Calculated properties

## h-boron nitride
DFT (LDA) results
calculated direct gap Eg,dir: 3.465 eV
observed: BN (hexagonal layered, P63/mmc): smallest direct gap 6.36 eV (film, 300 K, photocurrent excitation spectroscopy)